Calculated properties

At the r2SCAN level, Li3LaSbP (space group P2/m) shows a density of 4.21 g/cc, an energy above the lowest-energy combination of other phases of 44 meV per atom and a cohesive energy of 3.49 eV/atom. According to r2SCAN, cristobalite-type boron arsenate has a smallest direct gap of the r2SCAN band structure underlying the model of 6.01 eV. At the Boltzmann equation in PET-MAD, on a structure that the potential relaxed and DFT didn't level, KBaAlF6 (space group F-43m) (temperature: 300) shows an average phonon thermal conductivity at 300 K from Boltzmann transport with an ML potential of 1.99 W/m·K, a maximum directional lattice thermal conductivity κ_lat at T = 300 K (BTE with MLIP force constants) of 1.99 W/m·K, a LTC in the most thermally resistive direction at 300 K from the phonon Boltzmann equation with MLIP force constants of 1.99 W/m·K, a κph anisotropy ratio (max/min, 300 K, MLFF + BTE) of 1.00, an orientation-averaged phonon thermal conductivity at 300 K excluding phonon-isotope scattering (BTE with MLIP force constants) of 1.99 W/m·K and a mean relative phonon linewidth at 300 K (BTE, machine-learning potential) of 5.7 %. According to r2SCAN+rVV10, averaged at 300 K, KSnSb (space group R3m) has a mean hole effective mass mh* of 0.35 m₀. According to r2SCAN+rVV10, NaNbN2 (space group Fd-3m) has a net magnetic moment μ of 0.00 μB per atom. At the r2SCAN level, Rb3LuGe3O9 (space group Cmcm) shows a formation energy from the elements of -2.20 eV/atom. At the PBEsol, from the optical spectrum level, CaIn2Sn (space group P4/mmm) (wavelength: 532, thickness: 10) shows a conduction-electron plasma energy of 7.62 eV. According to r2SCAN+rVV10, Na2SrZnSb2 (space group Pmc21) has a net magnetic moment μ of 0.00 μB per atom. According to r2SCAN, barium aluminum tantalate (space group Fm-3m) has a net magnetic moment μ of 0.00 μB per atom. When Zr0.5Ti0.5Se2 (P2/m) is measured, the volume is 23.13 Å³/atom (diffraction). According to r2SCAN+rVV10, ordered Zr0.5Ti0.5Se2 (space group P2/c) has an average volume per atom of 24.6 Å3/atom. According to HSE06+D3, Sc2Se3 (space group C2/m) has an average volume per atom of 22.7 Å3/atom. At the PBE level, BaPtIn2 (space group Cmcm) shows a formation energy from the elements of -0.65 eV/atom.